Computed values

Crystal & Space group & Case & Theory & Remark & Result & expt. \\
\hline
fluorite-type AuGa₂ & - & - & DFT (PBEsol) & - & ρ_calc 9.929 g cm⁻³; nearest-neighbor distance averaged over all atoms 2.634 angstrom; a-axis length 6.083 angstrom; average of the 4 shortest interatomic distances from the Ga site 2.634 angstrom & a = 6.075 Å (fluorite type) \\
FeRuPt₄Ni₄ & P4mm & - & HSE12s & - & calculated band gap 0.0 eV & - \\
C₂₀H₁₄MnO₁₀ & P1̄ & - & LDA+U & - & magnetic moment 0.1 μB per atom & - \\
ferroelectric orthorhombic hafnium oxide & - & [010], [001] shear strain component = +3.38% & HISS+SOC & - & calculated band gap 6.9 eV & unstrained HfO2 (phase not stated): band gap = 5.8 eV (approximate) \\
VTa8 & I4/mmm & - & r2SCAN+SOC & - & near-Fermi-level density of states (DOS, window half-width ≈ 0.2 eV) 1.394 states/eV per atom & - \\
IrIn2 & Fddd & - & MACE-MPA-0 (machine-learned potential) & - & cell volume per atom 21 A^3/atom & - \\
Eu₂BiSb₂ & Immm & - & BEEF-vdW & - & magnetic moment 2.7 μB per atom & - \\
TiVPd4 & C2/m & - & DFT (PBEsol) & - & wavenumber of the lowest-lying optical phonon at the Brillouin zone centre (negative if imaginary) 113.9 cm-1 & - \\
CuGaO2 & Pna21 & -1.6% biaxial strain in the (010) plane & hybrid DFT (HSE06) & - & a-axis length 5.337 angstrom; b 6.706 angstrom; unit-cell parameter c 5.284 angstrom; ρ_calc 5.805 g cm⁻³; nearest-neighbor distance averaged over all atoms 1.889 angstrom; shortest center-to-vertex distance in the Cu coordination polyhedron 2.034 angstrom & CuGaO2 (Pna21): a = 5.46, b = 6.61, c = 5.274 Å (293 K, diffraction, on the paper's own axes); unstrained CuGaO2 (R-3m): density = 6.034 g/cm³ (X-ray) \\
KAuPSe₃ & C2/m & +1.2% strain applied along the [100] axis & DFT (r2SCAN) & - & E_strain 0.230 meV/atom; uniaxial stress (+ tensile, − compressive) 0.258 GPa & - \\
alpha-arsenic telluride & C2/m & +2% strain applied along the [001] axis & r2SCAN+D3(BJ) & - & E_strain 1.250 meV/atom; uniaxial stress (+ tensile, − compressive) 0.704 GPa & - \\
In₃PAsSb & Pm & biaxial ε∥ = +1%, (001) plane & PET-OMAD-S (machine-learned potential) & - & E_strain 1.860 meV/atom; mean in-plane stress σ∥ (positive = tensile) 1.008 GPa & - \\
Ba₅SrLa₂In₈ & I4/mmm & biaxial ε∥ = +1%, (100) plane & DFT (r2SCAN) & - & unit-cell parameter c 33.62 angstrom; ρ_calc 5.585 g cm⁻³; nearest-neighbor distance averaged over all atoms 3.543 angstrom; shortest center-to-vertex distance in the Ba coordination polyhedron 3.574 angstrom; distance from Ba to its farthest first-shell neighbor 4.375 angstrom; ε⊥ (normal to the (100) plane) -0.385 % & - \\
TiCu2Al & P4/mmm & P4/mmm order with 67% unlike pairs & DFT (PBEsol) & - & near-Fermi-level density of states (DOS, window half-width ≈ 0.4 eV) 0.824 states/eV per atom; energy difference ΔE with respect to the Fm3̄m ordered configuration 133.6 meV/atom & - \\
MgCdSTe & R3m & - & MS1 & - & direction-averaged hole mass mh (harmonic mean) 0.336 m0 & - \\
Sr₂CoH₅ & I4mm & - & DFT (r2SCAN) & - & ρ_calc 3.873 g cm⁻³; nearest-neighbor distance averaged over all atoms 1.839 angstrom; a-axis length 5.221 angstrom; unit-cell parameter c 7.524 angstrom; average of the 5 shortest interatomic distances from the Co site 1.582 angstrom & - \\
InGaAl₄Sb₂As₄ & C2/m & - & PET-OMat-S (machine-learned potential) & - & ΔHf 0.0 eV per atom & - \\
Ti₄TaCrB₄ & P3m1 & - & HISS & - & calculated band gap 0.0 eV & - \\
Mn₂GeBr₆ & P3̄1m & ordered P3̄1m structure with 67% unlike-atom pairs & HLE16 & - & calculated band gap 2.8 eV & - \\
Rh3Pt4 & Immm & - & PET-MAD-S 1.6 (machine-learned potential) & - & cell volume per atom 15 A^3/atom & - \\
Au₄AgSn & Cmmm & - & PET-MAD-S 1.6 (machine-learned potential) & - & cell volume per atom 19 A^3/atom & - \\
NbW2B6 & R-3m & - & DFT (r2SCAN) & - & a-axis length 5.303 angstrom; unit-cell parameter c 9.919 angstrom; ρ_calc 10.84 g cm⁻³; nearest-neighbor distance averaged over all atoms 1.949 angstrom & - \\
FeSn₂TaO₈ & Immm & - & hybrid DFT (HSE06) & not the ground state & magnetic moment 0.4 μB per atom & - \\
SbInO3 & Pnma & +2.4% shear strain between [010] and [001] & DFT (r2SCAN) & - & E_strain 1.978 meV/atom; stress in shear 1.955 GPa & - \\